Calculated properties

ordered In0.75Al0.25As (R-3m), neutral Al on the As site (Al_As) (next to 6 In), supercell of 32 atoms / MVS / density of states within about 0.4 eV of the Fermi level 0.319 states/eV per atom
AuNiRhZn3Zr3 (P3), neutral Au on the Zn site (Au_Zn), 27-atom supercell, elemental reference states / WC (remark: doubtful: it includes the strain energy of another functional's geometry) / defect formation energy -0.1 eV
Cd5S2Se4Zn (P31m), (10-10) facet, 6.3 Å thick layer / DFT-HSE06 / ionization potential 6.4 eV
Nb4Mo2SiGe3 (Amm2) / vdW-DF2 / density of states within about 0.4 eV of the Fermi level 0.727 states/eV per atom / energy of mixing from Nb2MoSi2 and Nb2MoGe2 in the P4/mbm structure 0.965 meV/atom
CoMoRu5 (P3m1), substitutional W on the Mo site (W_Mo) (next to 3 Co, 6 Mo and 3 Ru), 25% W substitution / DFT-PBEsol / lattice constant a 2.689 Å / lattice constant c 29.58 Å / mean distance from the doped site to its 12 nearest neighbours 2.676 Å / change in volume per atom 0.133 %
ordered InBiS0.5Se0.5Te2 (Cm) / PET-MAD-S 1.6 (machine-learned potential) (remark: doubtful: it includes the strain energy of another functional's geometry) / energy of mixing from In4SSeTe4 and Bi4SSeTe4 in the Cm structure 11.56 meV/atom
Ag2Pd3Sn (Cmmm) / vdW-DF / density of states within about 0.2 eV of the Fermi level 0.261 states/eV per atom
L12 Pt3Sn / DFT-PBEsol / volume 16 Å³ per atom [expt.: volume 16.00 Å³/atom (diffraction)]
Mn2CoSb (F-43m), (110) surface, 8.3 Å film / HSE03 / density of states within about 0.2 eV of the Fermi level 0.293 states/eV per atom / spin polarisation near the Fermi level -7.58 % / largest spin moment on one atom 4.044 μB
ordered FeSi0.875Ge0.125 (R3) / MACE-MPA-0 (machine-learned potential) / energy of formation -0.4 eV per atom
Ca2Na3O6Ta (Fddd), neutral Cu interstitial defect (Cu_i), 24-atom supercell, elemental reference states / DFT (LDA) (remark: doubtful: it includes the strain energy of another functional's geometry) / defect formation energy 4.4 eV
Al2Te2ClI (Cm), Ti substituting for Al (next to 1 Cl), 1 in 12 / rVV10 / substitution energy 0.2 eV